DFT results

Compound; Symmetry; System; Theory; Remark; Result; experiment
(102̄)-oriented monoclinic Ag₂W₅S₁₂ surface; P2; -; r²SCAN+rVV10; -; specific surface energy 0.85 J m⁻²; -
FeCo2Ni2; Cmmm; (511) surface; RPBE; on (511), next to Fe and Ni; DFT-RPBE energy of side-by-side H₂ dissociation products -0.84 eV; -
tetragonal Cr₂MoO₆; P4̄2₁m; -; r²SCAN+U; -; magnetic moment 0.67 Bohr magnetons per atom; -
(100)-oriented orthorhombic MgGa₂SiP₄ surface; Pmn2₁; -; r²SCAN; -; specific surface energy 0.79 J m⁻²; -
monoclinic KBiSe₂; C2/c; -; G0W0@r²SCAN (with r²SCAN's spin-orbit coupling added); -; "computed lowest direct G₀W₀ quasiparticle gap including SOC 1.95 eV; computed E_g,dir − E_g (G0W0+SOC) 0.00 eV"; -
(202̄1)-oriented hexagonal ordered Ge₀.₁₂₅Si₀.₈₇₅ surface; P6₃mc; -; r²SCAN; -; specific surface energy 1.42 J m⁻²; -
(100)-oriented monoclinic La₂CoScO₆ surface; P2₁/c; spin polarization neglected; r²SCAN; -; specific surface energy 1.49 J m⁻²; -
Sr2CdAs2; Cmc21; -; r²SCAN+rVV10; -; "volumetric mass density 4.68 g/cm³; E_coh per atom 3.27 eV atom⁻¹"; -
K4Bi3SbO12; P-1; -; r²SCAN; -; magnetic moment 0.00 Bohr magnetons per atom; -
monoclinic CsRuIr₂As₃; C2/m; -; r²SCAN; -; cell volume per atom 26.3 Å^3/atom; -
(041)-oriented orthorhombic Pb₃In₂Te₃I₂ surface; Cmcm; -; r²SCAN; -; specific surface energy 0.10 J m⁻²; -
tetragonal NiPt₅GaAl; P4/mmm; -; r²SCAN; -; cell volume per atom 14.2 Å^3/atom; -
tetragonal manganese silicide; P4/mmm; -; r²SCAN; -; cell volume per atom 11.1 Å^3/atom; MnSi (P213): volume = 11.82 Å³/atom (diffraction)
Ba4TcO6; R-3c; -; HSE06; -; "computed smallest direct gap 3.12 eV; computed electronic band gap E_g with SOC included 3.05 eV"; -
monoclinic Ca₃HfZrO₇; P2₁; -; r²SCAN; -; static relative permittivity 22.3; -
monoclinic Ag₂CdSnSe₂S₂; P2₁; -; r²SCAN+rVV10; -; ΔE_f -0.41 eV atom⁻¹; -